Computed values

At the PET-OMAD-S (machine-learned potential) level, AlOs (No. 221) shows a bulk elastic modulus of 237 GPa. At the PET-OMAD-S (machine-learned potential) level, TiMoN (I-4m2) shows a bulk elastic modulus of 221 GPa. At the PET-OMat-S (machine-learned potential) level, Al3AsSb2 (No. 119) shows a bulk elastic modulus of 54 GPa. At the PBEsol level, cubic AsB shows a bulk elastic modulus of 139 GPa. As measured, it has a bulk modulus of 148 GPa (cubic). At the MACE-MPA-0 (machine-learned potential) level, NbRu2Ti (No. 123) shows a bulk elastic modulus of 221 GPa. At the PET-OMat-S (machine-learned potential) level, CSiTiW (No. 25) shows a bulk elastic modulus of 191 GPa. According to PET-OMAD-S (machine-learned potential), hexagonal B2Ta has a bulk elastic modulus of 268 GPa. In experiments on B2Ta (P6/mmm), the bulk modulus is 336.3 GPa (AlB2-type hexagonal, powder, equation of state from high-pressure X-ray diffraction). At the SCAN level, Al2AsBP2 (No. 119) shows a bulk elastic modulus of 100 GPa. According to PBEsol, fluorite-type SrCl2 (Fm-3m) has a bulk elastic modulus of 38 GPa. In the lab, it shows a bulk modulus of 34.3 GPa. According to PBEsol, stishovite (O2Si) (No. 136) has a bulk elastic modulus of 295 GPa. Experiment gives it a bulk modulus of 305 GPa (stishovite, adiabatic). According to GFN1-xTB (tight binding), In4P3Sb (No. 121) has a bulk elastic modulus of 63 GPa. At the PET-OMAD-S (machine-learned potential) level, Rb2BrCl (P4/mmm) shows a bulk elastic modulus of 15 GPa.